DFT-LDA gives L10 FeNi (P4/mmm) a density of states within about 0.2 eV of the Fermi level of 0.595 states/eV per atom, a mean Fermi velocity of 4.863 10⁵ m/s, a spin polarisation near the Fermi level of -39.98 % and a largest spin moment on one atom of 2.666 μB. Experimentally, FeNi (alloy, Fm-3m) has an ordered moment of 2.6 μB (for Fe, neutron diffuse scattering).
GGA-PBEsol gives Cu3In2O6Sc (C2/m) (+1.6% biaxial strain in the (001) plane) a volume of 13.7 Å³ per atom.
DFT-LDA predicts that YScInN3 (Imm2) (remark: doubtful: it includes the strain energy of another functional's geometry) has a formation energy of -1.41 eV per atom.
rev-vdW-DF2 predicts that C3Si5 (Pm) (+1% uniaxial strain along [100]) has a density of states within about 0.2 eV of the Fermi level of 0.129 states/eV per atom, an energy relative to the unstrained cell of 1.178 meV/atom and a uniaxial stress, positive in tension of 2.912 GPa.
PET-OMAD-S (machine-learned potential) predicts that ordered Sn0.125Si0.875C (R3m) (-1% uniaxial strain along [11-20]) has an energy relative to the unstrained cell of 1.398 meV/atom and a uniaxial stress, positive in tension of -4.046 GPa.
PET-OMat-S (machine-learned potential) predicts that Fe4Co3Pt (P4/mmm) has a lowest optical phonon at the zone centre (negative if imaginary) of 109.1 cm⁻¹.
MACE-MPA-0 (machine-learned potential) gives In5GaAs6 (Cm) (+1.2% biaxial strain in the (001) plane) an energy relative to the unstrained cell of 2.663 meV/atom and a mean in-plane stress, positive in tension of 1.216 GPa.
PET-OMat-S (machine-learned potential) gives O5TiW (I4mm) (at 20 GPa) a volume of 15.0 Å³ per atom.
rSCAN gives SrCaHf2O6 (Fm-3m) a mean electron effective mass of 0.51 electron masses.
PET-OMat-S (machine-learned potential) gives HfNiRu2Si4 (Pm) a formation energy of -0.44 eV per atom.
GGA-PBE predicts that Al2O6ScY (P-3m1) has a formation energy of -3.21 eV per atom.
GGA-PBEsol gives CdHgMg3SSe4 (Pm) (+2.4% biaxial strain in the (001) plane) a theoretical smallest direct gap of 0.602 eV.
GGA-PBE predicts that CuO2 (Cmcm) has a volume of 9.7 Å³ per atom. Measurements on CuO2 (Fmmm) find a volume of 18.93 Å³/atom (diffraction).
GGA-PBE gives ClCsO3 (Pmn2_1) (+4.5% biaxial strain in the (100) plane) an energy relative to the unstrained cell of 1.161 meV/atom and a mean in-plane stress, positive in tension of 0.205 GPa.
GGA-PBEsol predicts that Ag9AuIn2 (Cmmm) (+1.6% uniaxial strain along [100]) (remark: doubtful) has an energy relative to the unstrained cell of 1.526 meV/atom.
HSE predicts that O6Pb2TiZr (Pmm2) has a theoretical band gap of 3.68 eV.